DFT results

orthorhombic inverse perovskite Sr₃SiO by r2SCAN => lattice constant a 7.153 Å, lattice constant b 10.11 Å, lattice constant c 7.131 Å, density 3.954 g/cm³, mean distance to the nearest neighbour 2.688 Å, shortest distance from Si to its first shell of neighbours 3.189 Å; vs lab value: a = 7.12, b = 10.07, c = 7.12 Å (powder X-ray diffraction, on the paper's own axes)